V_Cd^0 in zincblende cadmium oxide (32-atom cell, O-rich) was studied in DFT (PBEsol), where its formation energy equals 3.05 eV. The (100) surface of WTiO4 [Imm2] (4.0 Å film) was studied in DFT (PBE), where its surface energy equals 0.39 J/m². Within r2SCAN+rVV10, the (10-11) face of CuNi2Co2 [R-3m, rhombohedral] (4.2 Å film) is found to have a density of states within about 0.2 eV of the Fermi level of 0.792 states/eV per atom, a spin polarisation near the Fermi level of -60.97 % and a largest spin moment on one atom of 2.042 μB. Within DFT (PBEsol), the (010) surface of MnFeCo2 [Imm2] (6.0 Å film) is found to have a work function of 4.85 eV. Se_Sb (site 2 of 4) in ordered In0.25Ga0.75Sb [R3m, rhombohedral] (1 in 16) was studied in r2SCAN+SOC (remark: doubtful: it includes the strain energy of another functional's geometry), where its substitution energy equals 0.04 eV. Within DFT (PBE), a (0001) slab of SiO2 (silica) (about 9 Å thick) is found to have an ionization energy of 8.35 eV. TlKCl2 [P-3m1, trigonal] was studied in DFT (PBEsol), where its volume equals 30.9 Å³ per atom. Within r2SCAN+rVV10, the (001) face of wolframite-type indium tantalate (7.8 Å film) is found to have an ionization energy of 6.91 eV. A neutral Ce-on-Zr antisite in Ce2ZrS6 [P-3m1] (36-atom cell, from the pure elements) was studied in DFT (PBEsol), where its formation energy equals -0.89 eV. Cd3AlMg3 [Cm, monoclinic] was studied in optB86b-vdW, where its theoretical band gap equals 0.00 eV. Hg3Mg3SeS5 [Cm, monoclinic] was studied in AM05, where its volume equals 25.1 Å³ per atom. Pb3CdSe2Te2 [R3m] was studied in DFT (PBEsol), where its formation energy equals -0.42 eV per atom. Within DFT-LDA, the (100) face of Al4InP3As2 [Imm2, orthorhombic] (4.0 Å film) (remark: doubtful: it includes the strain energy of another functional's geometry) is found to have a surface energy of 0.79 J/m². Au_Cd in CdPbI4 [P3m1, trigonal] (1 in 4) was studied in PBE+D3(BJ), where its net spin moment of the cell equals 1 μB and its largest spin moment on one atom equals 0.276 μB. When bulk ZnO (zinc blende, F-43m) is measured, the band gap is 3.27 eV. The (110) surface of ZnO [F-43m] (6.4 Å film) was studied in HSE06@PBE, where its theoretical band gap equals 3.00 eV. V_Cd^0 (site 5 of 6) in Cd6SSe5 [P3m1, trigonal] (36-atom cell, from the pure elements) was studied in PW91 (remark: doubtful: it includes the strain energy of another functional's geometry), where its formation energy equals 3.55 eV. AlBPN [P3m1] was studied in PET-OMat-S (machine-learned potential), where its volume equals 11.6 Å³ per atom. Experiment gives WS2 (R3m) an ionisation energy of 5.74 eV (film, 1 layer). Within vdW-DF, a two-dimensional crystal of WS2 (tungsten disulfide) [P63/mmc, hexagonal] (2 layers) is found to have an ionization energy of 5.65 eV. Within DFT-LDA, the (11-20) face of ordered Ga0.5Al0.5N [R3m, rhombohedral] (7.8 Å film) is found to have an ionization energy of 5.82 eV. The (001) surface of TiSiGe [P2/c] (6.0 Å film) was studied in DFT (PBEsol), where its mean distance to the nearest neighbour equals 2.501 Å, its distance between the film's outermost nuclei equals 5.173 Å and its shortest distance between two atoms equals 2.445 Å. Experiment gives bulk ZnSe (wurtzite, P63mc) a band gap of 2.83 eV (300 K, direct). The (11-20) face of 2H-zinc selenide (6.0 Å film) was studied in HSE06@PBE, where its theoretical band gap equals 3.33 eV. In the lab, the (110) surface of InP (F-43m) shows a surface energy of 0.86 J/m² ((110) face, fracture surface energy). Within DFT (PBE), the (110) surface of zinc-blende InP [F-43m] (10.5 Å film) is found to have a surface energy of 0.59 J/m². Within DFT (r2SCAN), Fe_Ga (site 2 of 4) in ordered Ga0.8Al0.2As [Cm, monoclinic] (1 in 12) is found to have a lattice constant a of 6.944 Å, a lattice constant b of 4.010 Å, a lattice constant c of 16.50 Å, a mean distance from the doped site to its 4 nearest neighbours of 2.428 Å and a change in volume per atom of -0.105 %. Cr2Nb2CN [P4mm, tetragonal] was studied in DFT-LDA, where its density of states within about 0.4 eV of the Fermi level equals 0.468 states/eV per atom.